## AlLi3F6 (C2/m)
DFT-r2SCAN results
atomic volume: 9.8 Å³/atom

## stibioclaudetite (SbAsO3) (P21/c)
HSE06+D3 results
atomic volume: 15.5 Å³/atom
measured: volume 16.22 Å³/atom (diffraction)

## Ba2NbMoO6 (Fm-3m)
DFT-r2SCAN results
atomic volume: 13.7 Å³/atom

## Pb2Ga8Tl2Cu3 (I4/mmm), without spin polarization
DFT-r2SCAN results
atomic volume: 20.6 Å³/atom

## ThSbTe (I4/mmm)
DFT-r2SCAN results
atomic volume: 30.2 Å³/atom

## CaAgF3 (R3c)
r2SCAN+rVV10 results
atomic volume: 15.2 Å³/atom

## BaAl(BO3)F2 (P-62c)
DFT-r2SCAN results
atomic volume: 12.1 Å³/atom
measured: BaAl(BO3)F2 (P63/m): volume 12.12 Å³/atom (diffraction)

## BeOsGe (P3212)
DFT-r2SCAN results
atomic volume: 12.2 Å³/atom

## Cs2SnH2Cl4 (C2/m)
r2SCAN+rVV10 results
atomic volume: 28.6 Å³/atom

## RbSH (P4/nmm)
r2SCAN+rVV10 results
atomic volume: 22.7 Å³/atom

## Zr9Ga7 (P312)
DFT-r2SCAN results
atomic volume: 19.9 Å³/atom

## B3 AlAs
r2SCAN+rVV10 results
atomic volume: 22.7 Å³/atom
measured: volume 22.67 Å³/atom (diffraction)